Calculated properties

Ag₆BiSbTe₄Se₄ (P1) by r²SCAN → density of states within about 0.4 eV of the Fermi level 0.389 states/eV per atom
MgGa₂GeO₆ (R3̄) by r²SCAN → onset of strong absorption (10 per μm) 5.170 eV, reflectance at 589 nm 9.279 %, refractive index at 589 nm 1.876, extinction coefficient at 589 nm 0.000, refractive index at 193 nm 2.106, extinction coefficient at 193 nm 0.319
LaNbS₄ (lanthanum niobium sulfide) (I4₁/a) by GGA-PBEsol → lowest optical phonon at the zone centre (negative if imaginary) 40.60 cm⁻¹
Mg2SiGe2 (R3m) by GGA-PBEsol → formation energy 0.28 eV/atom
Pb2TeSe6 (P-31m) by r2SCAN+D3(BJ) → density 7.266 g/cm³, mean distance to the nearest neighbour 2.887 Å, mean distance from the Pb site to its 6 nearest neighbours 2.910 Å
Mn-Ni compound Mn₂Ni₃ (R3̄m) by PET-OMat-S (machine-learned potential) → volume 10.7 Å³/atom
Hf₂IrSi₂ (hafnium iridium silicide) (P4/mbm), +1.5% shear strain between [100] and [001] by MS-B86bl → density of states within about 0.2 eV of the Fermi level 0.401 states/eV per atom
ScIrPdB₂ (scandium iridium palladium boride) (I4̄m2), on the lattice of ScIrCoB2 by MACE-MPA-0 (machine-learned potential) → shear modulus (Hill average) 102.7 GPa, Young's modulus (Hill average) 282.8 GPa, elastic constant C11 485.8 GPa, elastic constant C12 418.2 GPa, elastic constant C13 298.8 GPa, elastic constant C33 461.5 GPa
CuBiW₂O₈ (copper bismuth tungsten oxide) (P1) by evGW0@PBEsol → computed smallest direct gap 2.600 eV; vs expt.: smallest direct gap 1.91 eV (powder, UV-visible absorption)
Fe₂CrCSn (P4/mmm), -2% biaxial strain in the (001) plane by MACE-MPA-0 (machine-learned potential) → volume 11.6 Å³/atom
Mg-Ag-Al-In compound Mg₈Ag₆AlIn (I4/mmm) by LDA (remark: doubtful: it includes the strain energy of another functional's geometry) → formation energy -0.20 eV/atom
AgFe₄MnSe₈ (silver iron manganese selenide) (F4̄3m) by r²SCAN (remark: not the ground state) → density of states within about 0.4 eV of the Fermi level 0.732 states/eV per atom, spin polarisation near the Fermi level 3.90 %, largest spin moment on one atom 4.207 μB
Ag₃AsO₃ (R3c), +1.5% biaxial strain in the (0001) plane, other dimensions held by LDA → mean electron effective mass 1.18 m_e
Ta2TiSi3C6 (P3m1), +2% biaxial strain in the (11-20) plane by r²SCAN → energy relative to the unstrained cell 12.61 meV/atom, mean in-plane stress, positive in tension 8.293 GPa
Zr-Rh-Ga compound ZrRhGa (Pnma) by r²SCAN → density of states within about 0.4 eV of the Fermi level 0.531 states/eV per atom, energy relative to the P-62m structure 25.57 meV/atom
Pd3NiCu2 (P4/mmm) by vdW-DF-cx → computed band gap 0.00 eV
AsCl₃ (R3̄), at 3 GPa by rev-vdW-DF2 (remark: without LO-TO splitting) → highest zone-center phonon frequency 350 cm-1
Mg₂TeSe₅ (C2/c) by MACE-MPA-0 (machine-learned potential) → formation energy -0.52 eV/atom
V₄TiC₅ (vanadium titanium carbide) (R3̄m), at 3 GPa by GGA-PBEsol → volume 8.9 Å³/atom
PbTiAs₂O₈ (C2/m) by MACE-MPA-0 (machine-learned potential) → formation energy -1.86 eV/atom
C₁₀H₅ClSe₃ (P1̄) by RS-DDH → computed smallest direct gap 1.995 eV
Cd₃ZnSe₄ (cadmium zinc selenide) (R3m) by DD-PBE0 → computed smallest direct gap 1.534 eV
Co-Pd-Ni compound CoPd₂Ni₅ (Cmmm) by GGA-PBEsol → volume 11.5 Å³/atom
beta-Si₃N₄, -2.4% uniaxial strain along [0001], other dimensions held by PET-OMat-S (machine-learned potential) → energy relative to the unstrained cell 10.10 meV/atom, uniaxial stress, positive in tension -13.05 GPa